Crystal  Space group  System  Method  Result  measured
Au3Cu  Pm-3m  -  DFT-PBEsol  length of lattice vector a 3.974 angstrom; theoretical density 17.31 g cm⁻³; ⟨dNN⟩ 2.810 angstrom  a = 3.985 Å (cP4)
YB6  Pm-3m, no. 221  at p = 7.5 GPa  DFT-PBEsol  length of lattice vector a 4.022 angstrom; theoretical density 3.923 g cm⁻³; ⟨dNN⟩ 1.790 angstrom; smallest first-neighbour distance of yttrium 2.954 angstrom; first-shell Y bond distance (max.) 2.954 angstrom; volume change -3.868 %  YB6 (cubic, Pm-3m) at ambient pressure: a = 4.1 Å, density = 3.72 g/cm³
rock-salt PbSe  Fm-3m  -  DFT-PBEsol  length of lattice vector a 6.102 angstrom; theoretical density 8.367 g cm⁻³; ⟨dNN⟩ 3.051 angstrom  a = 6.124 Å (298 K), density = 8.269 g/cm³ (clausthalite, X-ray)
scheelite-type NaO4I  I41/a, no. 88  -  DFT-PBEsol  length of lattice vector a 5.353 angstrom; lattice parameter c 11.76 angstrom; theoretical density 4.215 g cm⁻³; ⟨dNN⟩ 1.917 angstrom  a = 5.32, c = 11.93 Å (scheelite type), density = 4.174 g/cm³ (scheelite type, single crystal, X-ray density, X-ray diffraction)
diamond (C)  -  at p = 4 GPa  DFT-PBEsol  length of lattice vector a 3.543 angstrom; theoretical density 3.586 g cm⁻³; ⟨dNN⟩ 1.534 angstrom; smallest first-neighbour distance of carbon 1.534 angstrom; first-shell C bond distance (max.) 1.534 angstrom; volume change -0.871 %  C (diamond, Fd-3m) at ambient pressure: a = 3.56 Å (298 K), density = 3.52 g/cm³ (300 K)
orthorhombic FeS2  -  at p = 15 GPa  DFT-PBEsol  length of lattice vector a 4.254 angstrom; lattice constant b 5.221 angstrom; lattice parameter c 3.268 angstrom; theoretical density 5.489 g cm⁻³; ⟨dNN⟩ 2.142 angstrom; smallest first-neighbour distance of iron 2.142 angstrom  FeS2 (Pnnm): a = 4.445, b = 5.425, c = 3.386 Å (diffraction, on the paper's own axes); FeS2 (marcasite, Pnnm) at ambient pressure: density = 4.8 g/cm³
cubic BaF2  Fm-3m, no. 225  -  DFT-PBEsol  length of lattice vector a 6.131 angstrom; theoretical density 5.054 g cm⁻³; ⟨dNN⟩ 2.655 angstrom; average distance from F to its 4 nearest neighbors 2.655 angstrom  a = 6.2 Å, density = 4.89 g/cm³ (fluorite, single crystal)
cubic AlP  -  -  DFT-PBEsol  length of lattice vector a 5.468 angstrom; theoretical density 2.355 g cm⁻³; ⟨dNN⟩ 2.368 angstrom; average distance from P to its 4 nearest neighbors 2.368 angstrom  a = 5.45 Å (300 K), density = 2.4 g/cm³ (cubic, 300 K)
LaCo2B2  I4/mmm, no. 139  uniaxial strain ∥ [001]: +2%  DFT-PBEsol  length of lattice vector a 3.543 angstrom; lattice parameter c 10.34 angstrom; theoretical density 7.126 g cm⁻³; ⟨dNN⟩ 2.183 angstrom; smallest first-neighbour distance of lanthanum 3.042 angstrom; first-shell La bond distance (max.) 3.543 angstrom  unstrained LaCo2B2 (I4/mmm): a = 3.619 Å (298 K)
BeZnS2  R3m  +1.5% uniaxial strain along [0001]  DFT-PBEsol  length of lattice vector a 3.595 angstrom; lattice parameter c 18.03 angstrom; theoretical density 3.418 g cm⁻³; ⟨dNN⟩ 2.162 angstrom; smallest first-neighbour distance of beryllium 2.096 angstrom; first-shell Be bond distance (max.) 2.178 angstrom  -
2H-SnS2  -  uniaxial strain ∥ [1-100]: -1.5%  PBE+D3(BJ)  length of lattice vector a 3.630 angstrom; theoretical density 4.524 g cm⁻³; ⟨dNN⟩ 2.564 angstrom; smallest first-neighbour distance of tin 2.564 angstrom; first-shell Sn bond distance (max.) 2.584 angstrom  unstrained SnS2 (2H, P-3m1): a = 3.647, c = 5.899 Å; unstrained SnS2 (P-3m1): density = 4.5 g/cm³ (288 to 298 K)
ScAuGe  P63mc  at 5 GPa  DFT-PBEsol  length of lattice vector a 4.267 angstrom; lattice parameter c 6.646 angstrom; theoretical density 9.966 g cm⁻³; ⟨dNN⟩ 2.629 angstrom; smallest first-neighbour distance of gold 2.543 angstrom; first-shell Au bond distance (max.) 2.800 angstrom  ScAuGe (P63mc) at ambient pressure: a = 4.308 Å (Guinier powder X-ray diffraction)
alpha-Sn  -  (111) in-plane biaxial strain of +2.4%  DFT-PBEsol  length of lattice vector a 6.613 angstrom; theoretical density 5.459 g cm⁻³; ⟨dNN⟩ 2.843 angstrom; smallest first-neighbour distance of tin 2.843 angstrom; first-shell Sn bond distance (max.) 2.871 angstrom; ε⊥ (normal to the (111) plane) -1.536 %  unstrained Sn (diamond cubic, Fd-3m): a = 6.491 Å (phase stable below 13.2 C); unstrained Sn (gray tin, Fd-3m): density = 5.75 g/cm³
SrPd2P2  I4/mmm  -  DFT-PBEsol  length of lattice vector a 4.204 angstrom; lattice parameter c 9.708 angstrom; theoretical density 7.015 g cm⁻³; ⟨dNN⟩ 2.521 angstrom  a = 4.241, c = 9.719 Å
zinc-blende ZnTe  -  at p = 3 GPa  DFT-PBEsol  length of lattice vector a 5.965 angstrom; theoretical density 6.038 g cm⁻³; ⟨dNN⟩ 2.583 angstrom; smallest first-neighbour distance of tellurium 2.583 angstrom; first-shell Te bond distance (max.) 2.583 angstrom; volume change -4.822 %  ZnTe (zincblende, F-43m) at ambient pressure: a = 6.09 Å (300 K), density = 5.7 g/cm³
NbSiAs  P4/nmm, no. 129  -  DFT-PBEsol  length of lattice vector a 3.475 angstrom; lattice parameter c 7.874 angstrom; theoretical density 6.842 g cm⁻³; ⟨dNN⟩ 2.595 angstrom; smallest first-neighbour distance of niobium 2.653 angstrom; first-shell Nb bond distance (max.) 2.811 angstrom  a = 3.491, c = 7.899 Å (diffraction)
kotulskite (PdTe)  -  (0001) in-plane biaxial strain of +0.75%  DFT-PBEsol  length of lattice vector a 4.191 angstrom; lattice parameter c 5.572 angstrom; theoretical density 9.171 g cm⁻³; ⟨dNN⟩ 2.789 angstrom; smallest first-neighbour distance of tellurium 2.792 angstrom; first-shell Te bond distance (max.) 2.792 angstrom  unstrained PdTe (P63/mmc): a = 4.152, c = 5.672 Å (powder XRD); unstrained PdTe (kotulskite, nickeline type, P63/mmc): density = 9.18 g/cm³
KO3Br  R3m, no. 160  (0001) in-plane biaxial strain of +2.4%  DFT-r2SCAN  length of lattice vector a 6.098 angstrom; theoretical density 3.246 g cm⁻³; ⟨dNN⟩ 1.923 angstrom; smallest first-neighbour distance of potassium 2.919 angstrom; first-shell K bond distance (max.) 3.103 angstrom; ε⊥ (normal to the (0001) plane) -2.892 %  unstrained KO3Br (R3m): a = 6.01, c = 8.162 Å (295 K, powder X-ray diffraction), density = 3.3 g/cm³
Ti2CuAl  P3m1  -  DFT-r2SCAN  length of lattice vector a 2.857 angstrom; lattice parameter c 8.730 angstrom; theoretical density 5.013 g cm⁻³; ⟨dNN⟩ 2.668 angstrom  -
zinc-blende BeS  -  at p = 3 GPa  DFT-PBEsol  length of lattice vector a 4.804 angstrom; theoretical density 2.461 g cm⁻³; ⟨dNN⟩ 2.080 angstrom; smallest first-neighbour distance of beryllium 2.080 angstrom; first-shell Be bond distance (max.) 2.080 angstrom; volume change -2.876 %  BeS (ZnS type, F-43m) at ambient pressure: density = 2.36 g/cm³; BeS (sphalerite, F-43m) at ambient pressure: a = 4.86 Å (powder)
TaN  P-62m, no. 189  at p = 3 GPa  DFT-PBEsol  length of lattice vector a 5.164 angstrom; lattice parameter c 2.887 angstrom; theoretical density 14.57 g cm⁻³; ⟨dNN⟩ 2.071 angstrom; smallest first-neighbour distance of nitrogen 2.033 angstrom; first-shell N bond distance (max.) 2.146 angstrom  TaN (ε, hexagonal, P-62m) at ambient pressure: a = 5.191, c = 2.906 Å, density = 13800 kg/m³, or 13.8 g/cm³
rock-salt SrS  Fm-3m, no. 225  at p = 2 GPa  DFT-PBEsol  length of lattice vector a 5.899 angstrom; theoretical density 3.872 g cm⁻³; ⟨dNN⟩ 2.950 angstrom; smallest first-neighbour distance of strontium 2.950 angstrom; first-shell Sr bond distance (max.) 2.950 angstrom; volume change -3.420 %  SrS (Fm-3m) at ambient pressure: a = 6.02 Å (298 K), density = 3.643 g/cm³
MgMoN2  P63/mmc, no. 194  at p = 16 GPa  DFT-PBEsol  length of lattice vector a 2.851 angstrom; lattice parameter c 10.29 angstrom; theoretical density 6.799 g cm⁻³; ⟨dNN⟩ 2.085 angstrom; smallest first-neighbour distance of magnesium 2.097 angstrom; first-shell Mg bond distance (max.) 2.097 angstrom  MgMoN2 (P63/mmc) at ambient pressure: a = 2.911, c = 10.55 Å (298 K, diffraction)
O3-NaRhO2  R-3m, no. 166  -  DFT-PBEsol  length of lattice vector a 3.122 angstrom; lattice parameter c 15.23 angstrom; theoretical density 6.119 g cm⁻³; ⟨dNN⟩ 2.138 angstrom; smallest first-neighbour distance of oxygen 2.060 angstrom; first-shell O bond distance (max.) 2.060 angstrom  a = 3.097, c = 15.527 Å (diffraction)